{"compound": "ReMoO6", "space_group": "P4mm", "method": "PET-OMat-S (machine-learned potential)", "elastic constant C44 [GPa]": 62.20, "Poisson's ratio (Hill average)": 0.271, "longitudinal speed of sound in a polycrystal [km/s]": 6.991, "transverse speed of sound in a polycrystal [km/s]": 3.917, "elastic Debye temperature [K]": 540.8}
{"compound": "La3FeAl2O9", "space_group": "P4/mmm", "method": "PET-OMat-S (machine-learned potential)", "elastic constant C44 [GPa]": 124.1, "Poisson's ratio (Hill average)": 0.205, "longitudinal speed of sound in a polycrystal [km/s]": 6.830, "transverse speed of sound in a polycrystal [km/s]": 4.160, "elastic Debye temperature [K]": 611.0}
{"compound": "tungsten", "space_group": "Im-3m", "method": "LDA", "elastic constant C44 [GPa]": 151.6, "Poisson's ratio (Hill average)": 0.296, "longitudinal speed of sound in a polycrystal [km/s]": 5.283, "transverse speed of sound in a polycrystal [km/s]": 2.845, "elastic Debye temperature [K]": 379.2, "lab value": "C44 151 GPa (bcc, single crystal, 298 K), Poisson's ratio 0.28 (polycrystal, 295 K), longitudinal speed of sound 5.2 km/s (isotropic material), transverse speed of sound 2870 m/s, or 2.87 km/s (bcc), Debye temperature 310 K (bcc, 298 K)"}
{"compound": "Cd3HgSTe3", "space_group": "P3m1", "method": "Stillinger-Weber (force field)", "elastic constant C44 [GPa]": 19.20}
{"compound": "In4NPAs2", "space_group": "P-42m", "method": "PET-MAD-S 1.6 (machine-learned potential)", "elastic constant C44 [GPa]": 37.43}
{"compound": "germanium antimonide", "space_group": "Fm-3m", "system": "cell parameters taken from SnSb", "method": "PBEsol", "elastic constant C44 [GPa]": 17.94, "Poisson's ratio (Hill average)": 0.160, "longitudinal speed of sound in a polycrystal [km/s]": 3.193, "transverse speed of sound in a polycrystal [km/s]": 2.031, "elastic Debye temperature [K]": 218.8}
{"compound": "Li2PdH4", "space_group": "I4/mmm", "method": "MACE-MPA-0+D3(BJ) (machine-learned potential)", "elastic constant C44 [GPa]": 9.69, "Poisson's ratio (Hill average)": 0.302}
{"compound": "GaAlNP", "space_group": "P3m1", "method": "PET-OMat-S (machine-learned potential)", "elastic constant C44 [GPa]": 44.15}
{"compound": "NiAuZn2Ge2", "space_group": "R3m", "method": "PET-OMat-S (machine-learned potential)", "elastic constant C44 [GPa]": 19.24, "Poisson's ratio (Hill average)": 0.406, "longitudinal speed of sound in a polycrystal [km/s]": 3.688, "transverse speed of sound in a polycrystal [km/s]": 1.467, "elastic Debye temperature [K]": 191.6}
{"compound": "Zr2AgC", "space_group": "P63/mmc", "method": "PET-OMat-S (machine-learned potential)", "elastic constant C44 [GPa]": 30.80, "Poisson's ratio (Hill average)": 0.321, "longitudinal speed of sound in a polycrystal [km/s]": 4.854, "transverse speed of sound in a polycrystal [km/s]": 2.494, "elastic Debye temperature [K]": 320.7}
{"compound": "RbCa2AsSe", "space_group": "I-4m2", "method": "PBE", "elastic constant C44 [GPa]": -0.93}
{"compound": "In3GaSb4", "space_group": "P3m1", "method": "PET-OMAD-S (machine-learned potential)", "elastic constant C44 [GPa]": 17.37}
{"compound": "Cd2SeTe", "space_group": "R3m", "system": "cell parameters taken from Hg2SeTe", "method": "LDA", "elastic constant C44 [GPa]": 13.61, "Poisson's ratio (Hill average)": 0.346, "longitudinal speed of sound in a polycrystal [km/s]": 3.397, "transverse speed of sound in a polycrystal [km/s]": 1.647, "elastic Debye temperature [K]": 175.4}
{"compound": "CaPbSe2", "space_group": "R-3m", "method": "MACE-MPA-0 (machine-learned potential)", "elastic constant C44 [GPa]": 34.48, "Poisson's ratio (Hill average)": 0.255, "longitudinal speed of sound in a polycrystal [km/s]": 3.659, "transverse speed of sound in a polycrystal [km/s]": 2.099, "elastic Debye temperature [K]": 227.2}
{"compound": "Ti2Ni2AlP", "space_group": "R3m", "method": "PET-OMat-S (machine-learned potential)", "elastic constant C44 [GPa]": 78.58}
{"compound": "lithium indium telluride", "space_group": "P3m1", "method": "LDA", "remark": "doubtful", "elastic constant C44 [GPa]": 5.96, "Poisson's ratio (Hill average)": 0.364, "longitudinal speed of sound in a polycrystal [km/s]": 2.759, "transverse speed of sound in a polycrystal [km/s]": 1.277, "elastic Debye temperature [K]": 136.3}
{"compound": "RbGaTe2", "space_group": "P63/mmc", "method": "MACE-MPA-0 (machine-learned potential)", "elastic constant C44 [GPa]": 15.27, "Poisson's ratio (Hill average)": 0.285, "longitudinal speed of sound in a polycrystal [km/s]": 2.965, "transverse speed of sound in a polycrystal [km/s]": 1.626, "elastic Debye temperature [K]": 168.6}
{"compound": "ScBi2FeO6", "space_group": "R3", "method": "CHGNet 0.3.0 (machine-learned potential)", "elastic constant C44 [GPa]": 38.48, "Poisson's ratio (Hill average)": 0.303, "longitudinal speed of sound in a polycrystal [km/s]": 4.235, "transverse speed of sound in a polycrystal [km/s]": 2.250, "elastic Debye temperature [K]": 314.8}
{"compound": "germanium", "space_group": "Pm-3m", "system": "pressurized to 10 GPa", "method": "PBE", "elastic constant C44 [GPa]": 8.89}
{"compound": "TaNbN2", "space_group": "P-6m2", "method": "PET-OMat-S (machine-learned potential)", "elastic constant C44 [GPa]": 154.4}
{"compound": "Pb3ZnSSe3", "space_group": "R3m", "method": "PBE", "elastic constant C44 [GPa]": -0.38}
{"compound": "fcc platinum", "method": "r2SCAN", "elastic constant C44 [GPa]": 57.70, "Poisson's ratio (Hill average)": 0.411, "longitudinal speed of sound in a polycrystal [km/s]": 4.022, "transverse speed of sound in a polycrystal [km/s]": 1.565, "elastic Debye temperature [K]": 212.6, "lab value": "C44 76.5 GPa (single crystal, 300 K), Poisson's ratio 0.39, longitudinal speed of sound 3.96 km/s (298 K), transverse speed of sound 1730 m/s (293 K), Debye temperature 229 K (calorimetric, low-temperature limit)"}
{"compound": "rock-salt vanadium nitride", "space_group": "Fm-3m", "method": "PBE", "elastic constant C44 [GPa]": 123.9, "Poisson's ratio (Hill average)": 0.286, "longitudinal speed of sound in a polycrystal [km/s]": 9.239, "transverse speed of sound in a polycrystal [km/s]": 5.062, "elastic Debye temperature [K]": 815.5, "lab value": "Debye temperature 420 K (B1, calorimetric, computed per mole of metal atoms, not per mole of all atoms, low-temperature specific heat); VN (Fm-3m): C44 133 GPa (film, line-focus acoustic microscopy), Poisson's ratio 0.256 (film, VRH average of measured elastic constants)"}
{"compound": "HgZn2SeTe2", "space_group": "P3m1", "method": "PBEsol", "elastic constant C44 [GPa]": 17.40, "Poisson's ratio (Hill average)": 0.325, "longitudinal speed of sound in a polycrystal [km/s]": 3.434, "transverse speed of sound in a polycrystal [km/s]": 1.748, "elastic Debye temperature [K]": 191.8}